Simulation summary

Within PET-MAD-S 1.6 (machine-learned potential), B1 AlN is found to have a mean atomic volume of 8 Å³ per atom. As measured, AlN (P63mc) has a volume of 10.43 Å³/atom (diffraction).
Within PET-OMat-S (machine-learned potential), PdCoGeSi (Pm) is found to have a bulk modulus K of 153 GPa.
Sr$_2$TiRuO$_6$ (P4/mmm) (sheared by +3% between the [100] and [001] axes) was studied in PBE, where its net magnetic moment μ equals 0.1 μB per atom.
SnGe (I-4m2) (uniaxial [110] strain of +2.4%) was studied in SCAN, where its density of states within about 0.2 eV of the Fermi energy equals 0.453 states/eV per atom and its avg. Fermi velocity v$_F$ equals 12.56 10⁵ m/s.
Within HSE06@PBE, thortveitite-type In$_2$Ge$_2$O$_7$ (C2/m) (+2% uniaxial deformation along [010], cell otherwise fixed) is found to have a calculated band gap of 3.6 eV. In experiments on unstrained In2Ge2O7 (C2/m), the band gap is 4.43 eV.
BaZrTe$_6$ (Amm2) (biaxial ε$_∥$ = -1.5%, (001) plane) was studied in r2SCAN, where its density of states within about 0.2 eV of the Fermi energy equals 0.315 states/eV per atom.
In3AlN4 (Cm) (+0.75% biaxial strain in the (001) plane) was studied in TPSS (remark: doubtful: the gap is so narrow that the bands may be inverted), where its m$_h$* (harmonic average over directions) equals 0.118 m_0.
Within LDA, GeTe (P63mc) is found to have a calculated min. direct gap of 0.723 eV.
Within HSE06@PBE, In$_4$AlPAs$_4$ (Cm) (biaxial ε$_∥$ = -1%, (010) plane) is found to have a calculated band gap of 0.9 eV.
ZrTi3O8 (P2) was studied in r2SCAN, where its minimum first-shell coordination distance d$_{min}$ of O equals 1.862 angstrom and its d$_{max}$ from O to its first coordination shell equals 2.206 angstrom.
Within r²SCAN+rVV10, Mo$_2$Re$_2$SSe$_7$ (P3m1) (under 6 GPa) is found to have a density of states within about 0.4 eV of the Fermi energy of 0.509 states/eV per atom.
monoclinic BaBiO3 (C2/m) (+2.25% shear strain between [100] and [010]) was studied in PET-OMat-S (machine-learned potential), where its elastic strain energy equals 0.965 meV/atom and its τ$_{shear}$ equals 0.857 GPa.
VMn$_2$Tl (Fm-3m) was studied in PBEsol (remark: doubtful), where its Debye temperature (elastic) equals 202.8 K.
W$_2$CoPt (Pmm2) (under 8 GPa) was studied in r2SCAN, where its d$_{max}$ from Co to its first coordination shell equals 2.780 angstrom and its ΔV/V$_0$ equals -2.421 %.
Within SCAN, In$_2$Ga$_3$PAs$_4$ (R3m) (remark: doubtful: it includes the strain energy of another functional's geometry) is found to have an enthalpy of formation of -0.3 eV atom⁻¹.
In₂Ga₄ScAlSe₁₂ (P1) (-1.5% (010) biaxial strain) was studied in PBEsol, where its m$_e$* equals 0.17 m_0.